HfZrN2O (I4mm, no. 107)
functional: hybrid DFT (HSE06)
calculated band gap: 2.85 eV

ordered Sc0.25In0.25Ga0.5N (P3m1, no. 156), at 1.5 GPa
functional: DFT (LDA)
calculated band gap: 1.15 eV

NaAlSiSe4 (I-4, no. 82)
functional: DFT (r2SCAN)
calculated band gap: 3.21 eV

rhombohedral Ba2BiTaO6, +2% biaxial strain in the (10-10) plane, other dimensions held
functional: HISS
remark: doubtful: the cells may differ in a second way, such as a distortion that only some of them made, so their differences needn't come from the stated change
calculated band gap: 4.15 eV
measured: Ba2BiTaO6 (R-3): band gap = 3.2 eV (film, 40 nm, optical absorption)

orthorhombic BeSiN2 (Pna21), -1.6% biaxial strain in the (001) plane
functional: GW (G₀W₀@r2SCAN)
remark: doubtful: the result may have an error that comes from the set-up or the analysis
calculated band gap: 6.68 eV

ZrCu3S4 (I-42m, no. 121)
functional: r2SCAN+SOC
calculated band gap: 0.00 eV

ordered In0.5Al2.5N2P (P3m1, no. 156)
functional: DFT (LDA)
calculated band gap: 0.00 eV

GeBi4Te7 (P-3m1, no. 164), -1.6% uniaxial strain along [11-20]
functional: hybrid DFT (HSE06)
calculated band gap: 0.96 eV
measured: unstrained GeBi4Te7 (P-3m1): band gap = 0.21 eV (electrical resistivity)

CsYHgBr6 (P312), at 1 GPa
functional: HISS
calculated band gap: 3.60 eV

CsNa2P (R3m)
functional: SCAN0
calculated band gap: 1.31 eV

MoPt2-type WPt2, +2% biaxial strain in the (001) plane
functional: hybrid DFT (HSE06)
calculated band gap: 0.00 eV

ordered In0.2Ga0.8P0.4As0.6 (R3m, no. 160)
functional: TASK
calculated band gap: 1.60 eV

HgMg2S2Se (R3m, no. 160)
functional: DFT (r2SCAN)
calculated band gap: 1.14 eV

SbRh3 (Pm-3m), -1.2% biaxial strain in the (001) plane
functional: HISS
calculated band gap: 0.00 eV

YLuO3 (Pnma, no. 62)
functional: r2SCAN+D3(BJ)-ATM
calculated band gap: 4.97 eV

Mg4HgZnO6 (P-3m1, no. 164)
functional: B1WC
calculated band gap: 2.43 eV

BaMg2P2 (Fddd, no. 70)
functional: mBJ
calculated band gap: 1.66 eV

Na2HgSiSSe3 (Cm)
functional: DFT (r2SCAN)
calculated band gap: 1.00 eV

PdIn2 (Fm-3m, no. 225)
functional: hybrid DFT (HSE06)
calculated band gap: 0.00 eV

delafossite LaCuO2
functional: revM11
calculated band gap: 9.46 eV

Cs2K3NaH4F2 (C2)
functional: hybrid DFT (HSE06)
calculated band gap: 4.21 eV

La2Pd2GeAs (P-6m2), at 4 GPa
functional: hybrid DFT (HSE06)
calculated band gap: 0.00 eV

C2H2O4 (ethanedioic acid) (P2_1/c, no. 14), at 3 GPa
functional: GW (G₀W₀@HSE06)
calculated band gap: 7.05 eV

Au2CaGeSe2Te2 (C2, no. 5), on the lattice of Au2CaSiSe2Te2
functional: HISS+SOC
calculated band gap: 0.38 eV